According to GW (G₀W₀@HSE06), NaNbWO₆ (#113) (+1% biaxial strain in the (001) plane) has a theoretical band gap of 4.34 eV. At the r²SCAN level, Cs2CuSnTeSe3 (Cm) shows a theoretical band gap of 0.24 eV. According to LDA, Rb₄MoS₄ (#215) (remark: doubtful: the gap is so narrow that the bands may be crossed or inverted) has a theoretical band gap of 0.07 eV. According to GGA-PBEsol, Cu₂Ga₄AsPSe₄ (#21) (on the lattice of Cu2Al4AsPSe4) has a theoretical band gap of 0.00 eV. According to rev-vdW-DF2, silver niobium oxide (#12) has a theoretical band gap of 1.78 eV. When AgNbO3 (Pbcm) is measured, the band gap is 2.8 eV (polycrystal, UV-vis absorption). At the HSE level, MgCdCoAs₂O₈ (#1) (+1.6% biaxial strain in the (001) plane) shows a theoretical band gap of 3.33 eV. According to DSH, Sn₂SiGeO₈ (#119) has a theoretical band gap of 4.67 eV. At the GGA-PBEsol level, Co₂₁Ga₂B₆ (#225) (at 2 GPa) shows a theoretical band gap of 0.00 eV.